Calculated properties

| Formula | Symmetry | Case | observed | Theory | Remark | Computed direct gap Eg,dir [eV] |
|---|---|---|---|---|---|---|
| orthorhombic Sr2CaP4 (strontium calcium phosphide) | Fdd2, no. 43 | (0 1 0) surface plane, 4.3 Å film | - | TASK | - | 2.252 |
| In4AlSb5 | I-4m2 | (100) surface, 4.6 Å film | - | HSE06 hybrid DFT | - | 1.585 |
| pyrite-type MgO2(1 1 0) | - | 3.4 Å film | MgO2 (Pa-3): optical gap = 4.41 eV (nanostructure, UV-Vis absorption) | DFT (PBEsol) | - | 3.031 |
| monoclinic IrAsTe(1 0 0) | P2_1/c, no. 14 | 12.4 Å film | - | GW (G0W0@r2SCAN) | - | 1.093 |
| trigonal HgZn2S2Se(11-20) | P3m1, no. 156 | 4.0 Å film | - | DFT-LDA | - | 2.332 |
| cubic SrAuP (strontium gold phosphide) | P2_13, no. 198 | (0 0 1) surface plane, 6.5 Å film | - | HISS | - | 1.055 |
| monoclinic Y4SnTe4 (yttrium tin telluride) | C2/m, no. 12 | (0 1 0) surface plane, 4.3 Å film | - | HSE06 hybrid DFT | - | 0.892 |
| tetragonal Cs2TlCl5 (cesium thallium chloride) | I4mm, no. 107 | - | - | HISS+SOC | - | 4.160 |
| orthorhombic In4AlPSb4(0 1 0) | Imm2, no. 44 | 11.2 Å film | - | HSE06 hybrid DFT | - | 0.991 |
| trigonal HgBr2 (mercury bromide) | P-3m1, no. 164 | atomically thin sheet, 3 layers | bulk HgBr2 (Cmc21): band gap = 3.5 eV (end member of Hg(Br,I)2 series) | HSE06+D3 | - | 2.850 |
| monoclinic Ba2GeBi2(0 1 0) | C2/m, no. 12 | 9.2 Å film | - | HSE06 hybrid DFT | - | 0.433 |
| monoclinic Mo2N3 (molybdenum nitride) | Cm, no. 8 | (0 1 0) surface plane, 12.8 Å film | - | HSE06 hybrid DFT | doubtful: the gap is so narrow that the bands may be crossed or inverted | 0.414 |
| tetragonal ordered Cd0.6Zn0.4Te(1 0 0) | I-4m2, no. 119 | 8.9 Å film | Cd0.6Zn0.4Te (alloy, F-43m): band gap = 1.84 eV (film, 4.5 K, exciton photoluminescence plus binding energy) | HSE06 hybrid DFT | - | 2.286 |
| W2S3Se | P21/m | - | - | DFT-LDA | - | 1.346 |
| triclinic ordered In0.5Al0.5Se(1 0 0) | P-1, no. 2 | 14.8 Å film | - | HISS | - | 1.909 |
| monoclinic In3Ga3S2Te4 | Cm, no. 8 | atomically thin sheet, 2 layers | - | MS-PBEl | - | 1.415 |